DFT results

HSE06@PBE gives SnO2 (space group Imma) a calculated smallest direct gap of 3.517 eV. As measured, SnO2 (P42/mnm) has a band gap of 3.3 eV (powder, diffuse-reflectance absorption edge).
DFT-PBE predicts that Pb₄SSeTe₂ (space group P3m1) has a calculated smallest direct gap of 1.004 eV.
DFT-PBEsol gives SnZn₂SiO₆ (space group R3) a calculated smallest direct gap of 2.038 eV.
HSE06@PBE predicts that In4P3As (space group Amm2) (+2% uniaxial strain along [001]) has a calculated smallest direct gap of 0.968 eV.
HSE06@PBE predicts that Zn₂Mg₂TeSe₃ (space group Fmm2) (-1.5% biaxial strain parallel to (001)) has a calculated smallest direct gap of 2.393 eV.
vdW-DF predicts that AgH (silver hydride) (space group P6₃mc) has a calculated smallest direct gap of 2.626 eV.
DFT-PBEsol predicts that B1 silver chloride (+2.4% biaxial strain parallel to (111)) has a calculated smallest direct gap of 2.930 eV. When unstrained AgCl (Fm-3m) is measured, the smallest direct gap is 5.1 eV (roughly, at an unstated temperature, from the absorption edge).
PBEsol+D3(BJ) gives Sn₂GeSiO₈ (space group Cmmm) (-2.4% [001] uniaxial strain) a calculated smallest direct gap of 1.306 eV.